Computed values

We ran r²SCAN on orthorhombic PdSn4 (Ccce) and found that its E_f is -0.2 eV/atom. As measured, it has a formation enthalpy of -135 kJ/mol.
We ran r²SCAN on orthorhombic Ba2CaZr3O9 (Cmmm) (remark: doubtful: it includes the strain energy of another functional's geometry) and found that its E_f is -3.5 eV/atom.
When orthorhombic MgTi2O5 (Pmmn) is calculated with AM05, the E_f is -3.0 eV/atom. Measurements on MgTi2O5 (Cmcm) find a formation enthalpy of -2509.3 kJ/mol (298 K, solution calorimetry).
When MgP2H8 (P-3m1) is calculated with LDA (remark: doubtful: it relaxed to a cell whose proportions differ from the given one's by over 8%), the E_f is 0.3 eV/atom.
We ran PW91 on hexagonal ZrWC2 (P-6m2) (remark: doubtful: it includes the strain energy of another functional's geometry) and found that its E_f is -0.2 eV/atom.
We ran LDA on orthorhombic Sr2LaNbO6 (Amm2) and found that its E_f is -3.2 eV/atom.
We ran PBE on rhombohedral Mg3AlGaO6 (R3m) and found that its E_f is -2.5 eV/atom.
When cubic CoZrF6 is calculated with PBEsol, the E_f is -2.9 eV/atom.
When monoclinic CdHg5Se6 (C2) is calculated with PET-OMat-S (machine-learned potential), the E_f is -0.2 eV/atom.
When tetragonal TiNbRu2 (P4/mmm) is calculated with PBEsol, the E_f is -0.5 eV/atom.
We ran PBE on trigonal CdGeNP (P3m1) and found that its E_f is 0.1 eV/atom.
When cubic LuIn3 (Pm-3m) is calculated with PBEsol, the E_f is -0.4 eV/atom.
We ran PBE on orthorhombic HfVRe (Imma) (remark: doubtful: it includes the strain energy of another functional's geometry) and found that its E_f is -0.4 eV/atom.
When rock-salt HgTe (initially in the B1 phase) is calculated with PBEsol, the E_f is -0.1 eV/atom. Experiment gives HgTe (F-43m) a formation enthalpy of -33.9 kJ/mol (298 K).
When rhombohedral Al2AsSb (R3m) is calculated with LDA, the E_f is -0.3 eV/atom.
We ran PET-OMat-S (machine-learned potential) on tetragonal Fe7CoPdNi5 (P4mm) and found that its E_f is 0.0 eV/atom.